Computed values

Zn2Ge3Pb3O8 [P4mm] by DFT-LDA => atomic volume 15.4 Å³ per atom
2H-AgGaO₂ by SevenNet-l3i5 (machine-learned potential) => atomic volume 12.6 Å³ per atom; vs lab value: AgGaO2 (Pna21): volume = 13.59 Å³/atom (293 K, diffraction)
ScMnP [I4₁md, tetragonal] by DFT (PBE) => atomic volume 16.1 Å³ per atom
InSc3O6 [Cm] by vdW-DF2 => atomic volume 13.3 Å³ per atom
anatase TiO₂ by rev-vdW-DF2 => atomic volume 11.5 Å³ per atom; vs lab value: volume = 11.36 Å³/atom (diffraction)
ZrPtP₂I₂ [Pm, monoclinic] by PBE+D3(BJ) => atomic volume 23.3 Å³ per atom
NaGeI₃ [Pm-3m, cubic] by rVV10+SOC => atomic volume 40.9 Å³ per atom
gamma-Ge₃N₄ [Fd-3m, cubic], +0.75% biaxial strain in the (001) plane by r2SCAN meta-GGA => atomic volume 10.0 Å³ per atom
GeSi4C5 [R3m], +3% biaxial strain in the (0001) plane by DFT (PBE) => atomic volume 11.4 Å³ per atom
L11 NiCu, +2% biaxial strain in the (0001) plane by EAM (force field) => atomic volume 11.7 Å³ per atom
HgZnSTe [P3m1, trigonal], +0.75% biaxial strain in the (0001) plane by PET-OMat-S (machine-learned potential) => atomic volume 28.5 Å³ per atom
CdTe by DFT (PBE) => atomic volume 36.8 Å³ per atom; vs lab value: volume = 34.01 Å³/atom (diffraction)
Nb₅MoC₃N₃ [P3m1, trigonal], -1.5% biaxial strain in the (0001) plane by r2SCAN meta-GGA => atomic volume 10.6 Å³ per atom
ordered CdSe₀.₈Te₀.₂ [I-4m2, tetragonal] by revPBE+D3(BJ) => atomic volume 29.6 Å³ per atom
PdMnSb [I-4m2, tetragonal] by SevenNet-0 (machine-learned potential) (remark: not the ground state; doubtful) => atomic volume 20.2 Å³ per atom; vs lab value: PdMnSb (F-43m): volume = 20.16 Å³/atom (diffraction)
ZnTe by AM05 => atomic volume 28.2 Å³ per atom; vs lab value: volume = 28.08 Å³/atom (diffraction)
MoCo2B4 [Immm], -3% uniaxial strain along [001] by DFT (PBE) => atomic volume 8.1 Å³ per atom; vs lab value: unstrained MoCo2B4 (Immm): volume = 8.34 Å³/atom (diffraction)
IrRhPd₂ [C2/m, monoclinic], -3% uniaxial strain along [001] by MACE-MPA-0 (machine-learned potential) => atomic volume 14.5 Å³ per atom
ordered In₀.₂Ga₀.₈As [R3m, rhombohedral], +0.8% uniaxial strain along [1-100] by PET-OMat-S (machine-learned potential) => atomic volume 25.1 Å³ per atom
Cd4Hg2SSe5 [P3m1] by PET-OMat-S (machine-learned potential) => atomic volume 29.6 Å³ per atom
PbSiGe₂ [R3m, rhombohedral] by DFT (PBE) => atomic volume 27.2 Å³ per atom
4H-GeC [P6₃mc, hexagonal], -1% biaxial strain in the (0001) plane by GFN1-xTB (tight binding) => atomic volume 12.2 Å³ per atom
Pb₂SnSeTe₂ [Imm2, orthorhombic], -0.8% biaxial strain in the (010) plane by DFT (PBEsol) => atomic volume 30.5 Å³ per atom
ordered AlSb₀.₂₅P₀.₇₅ [P-43m, cubic], +2% uniaxial strain along [001] by r2SCAN meta-GGA => atomic volume 22.7 Å³ per atom
TaAl₂ [P6₂22, hexagonal] by DFT (PBEsol) => atomic volume 16.5 Å³ per atom
CoVSe₄ [Cmmm, orthorhombic] by AM05 => atomic volume 18.6 Å³ per atom
HfZrO4 [P-4m2] by MS2 => atomic volume 11.1 Å³ per atom
Y₂In₃N₅ [Immm, orthorhombic] by r2SCAN meta-GGA => atomic volume 13.5 Å³ per atom
BN [Fmm2] by DFT-LDA => atomic volume 8.6 Å³ per atom; vs lab value: BN (F-43m): volume = 5.91 Å³/atom (diffraction)
CoNi₄Cu₅ [P-6m2, hexagonal] by DFT (PBEsol) (remark: doubtful) => atomic volume 10.7 Å³ per atom
Cu₈O₃S [P-42m, tetragonal], +2% uniaxial strain along [110] by MACE-MPA-0+D3(BJ) (machine-learned potential) (remark: doubtful: it relaxed to a cell whose proportions differ from the given one's by over 8%) => atomic volume 13.9 Å³ per atom
Sr₂MoNbO₆ [P4/mmm, tetragonal] by DFT-LDA => atomic volume 12.4 Å³ per atom